First-principles data

Within DFT (LDA), NbAu3S3Se [R3m, rhombohedral] is found to have a cell volume per atom of 24.8 A^3/atom.
Within DFT-PBEsol, Pb2Lu2O5 [P4/mmm] is found to have a cell volume per atom of 16.0 A^3/atom.
GaZnAsS [R3m, rhombohedral] ((0001)-plane biaxial strain: +0.8%) was studied in PET-MAD-S 1.6 (machine-learned potential), where its cell volume per atom equals 21.6 A^3/atom.
MoGe2 [P6222] (+1.5% biaxial strain in the (0001) plane) was studied in DFT-r2SCAN, where its cell volume per atom equals 15.3 A^3/atom. Experimentally, unstrained MoGe2 (Pnma) has a volume of 15.65 Å³/atom (diffraction).
Within DFT-PBEsol, hexagonal VB2 ((0001)-plane biaxial strain: -0.8%) is found to have a cell volume per atom of 7.6 A^3/atom. Experimentally, unstrained VB2 (P6/mmm) has a volume of 7.93 Å³/atom (295 K, diffraction).
AlMn3Te6 [Pm, monoclinic] (P = 3 GPa) was studied in SevenNet-0 (machine-learned potential), where its cell volume per atom equals 23.5 A^3/atom.
Within DFT-r2SCAN, InHg2AgSe4 [C2, monoclinic] is found to have a cell volume per atom of 28.9 A^3/atom.
Within SevenNet-0 (machine-learned potential), Cu3NiCo [Imm2, orthorhombic] is found to have a cell volume per atom of 11.4 A^3/atom.
Within PET-MAD-S 1.6 (machine-learned potential), Sn2NbTaY2 [P-4m2, tetragonal] is found to have a cell volume per atom of 24.0 A^3/atom.
Within DFT-PBEsol, ordered In0.75Ga0.25P [Amm2, orthorhombic] ((001)-plane biaxial strain: +0.75%) is found to have a cell volume per atom of 24.2 A^3/atom.
Sb4N6S [Pnnm] was studied in DFT-HSE06, where its cell volume per atom equals 21.7 A^3/atom.
Within DFT-PBEsol, V4WTa5 [P4/mmm, tetragonal] is found to have a cell volume per atom of 15.6 A^3/atom.
Within DFT-PBEsol, ordered SnS0.2Te0.8 [Imm2, orthorhombic] (P = 4 GPa) is found to have a cell volume per atom of 27.7 A^3/atom.
Al4PtNiCo4Ir2Ti4 [I-42m, tetragonal] was studied in DFT-r2SCAN, where its cell volume per atom equals 13.4 A^3/atom.
Within DFT-PBEsol, AlB2-type TiB2 [P6/mmm, hexagonal] is found to have a cell volume per atom of 8.4 A^3/atom. In experiments on TiB2 (P6/mmm), the volume is 8.55 Å³/atom (diffraction).
Within r2SCAN-L, Ti3TaC2Ge2 [Pmm2, orthorhombic] is found to have a cell volume per atom of 14.3 A^3/atom.
Within DFT-PBEsol, SnPb7S6Se2 [C2/m, monoclinic] ((100)-plane biaxial strain: -0.5%) is found to have a cell volume per atom of 26.0 A^3/atom.
InScZnO4 [R3m] (+1% biaxial strain in the (0001) plane) was studied in WC, where its cell volume per atom equals 12.8 A^3/atom.
Within DFT-PBEsol, Mg5ZrTa3 [C2/m] (C2/m order with 50% unlike pairs) is found to have a cell volume per atom of 20.2 A^3/atom.
Within HSE12, Hf2FeIn [P4/mmm] is found to have a cell volume per atom of 18.6 A^3/atom.
Ir2FeZn [Fm-3m, cubic] was studied in DFT-PBEsol, where its cell volume per atom equals 13.3 A^3/atom.
IrNb [P2/m, monoclinic] was studied in DFT-PBEsol, where its cell volume per atom equals 15.6 A^3/atom. In the lab, IrNb (P4/mmm) shows a volume of 15.68 Å³/atom (diffraction).
Within rigid-ion Morse (force field), TiMg2O4 [P-3m1, trigonal] is found to have a cell volume per atom of 11.8 A^3/atom.
Within MACE-MPA-0 (machine-learned potential), BAl4P4As [I-4] is found to have a cell volume per atom of 19.2 A^3/atom.